Computed values

DFT (r2SCAN) gives sodium aluminum hexafluoride in P21/c, monoclinic a mean atomic volume of 11.5 Å^3/atom. Measurements on it find a volume of 11.72 Å³/atom (diffraction). hybrid DFT (HSE06) predicts that BaGeCl4 in C2/c, monoclinic has a computed bandgap of 4.36 eV. DFT (r2SCAN) gives BaY2Si3O10 in P21/m a mean atomic volume of 13.6 Å^3/atom. As measured, it has a volume of 13.51 Å³/atom (293 K, diffraction). LDA (rigid bands) gives H|Ge4|H with 16×10¹² electrons per cm² an electric-field-induced band gap shift of -25 meV, a gate voltage Vg of 1.81 V and a capacitive equivalent oxide thickness (CET) of 1.98 nm. DFT (r2SCAN) predicts that Pd8Sb3 in R-3c has a density ρ of 10.98 g/cm³, an E_hull (compound itself excluded from the hull) of -7 meV atom⁻¹, an E_coh per atom of 4.13 eV per atom and a DOS at EF of 0.35 per eV per atom. DFT (r2SCAN) gives Pt2InSn2 in P63/mmc, hexagonal a net spin moment of 0.00 μ_B/atom. r2SCAN predicts that AlSb with a GaSb content of 30% and zinc doping of 10^18.5 cm⁻³, for a growth temperature of 520 °C and an anion share of 0.5 (remark: in holes, at the solubility limit) has a log₁₀ of the upper limit on doping in cm⁻³ of 20.25. DFT (PBE) predicts that a gold(2 1 1) slab in Fm-3m, cubic has a specific surface energy of 0.82 J m-2. Measurements on Au (Fm-3m) find a mean surface energy of 1.41 J/m² (near melting point). r2SCAN+rVV10 gives MgInAlO4 in Imma, orthorhombic a computed direct band gap of 3.38 eV. r2SCAN+rVV10 gives Ag2IBr in Fd-3m, cubic a mean atomic volume of 25.8 Å^3/atom. r2SCAN+rVV10 predicts that Pd5GeTe2 in I4/mmm has a computed bandgap of 0.00 eV. r2SCAN+rVV10 predicts that the (210) surface of BaCa in Pm-3m (remark: perhaps lowered by a distortion) has a specific surface energy of 0.47 J m-2.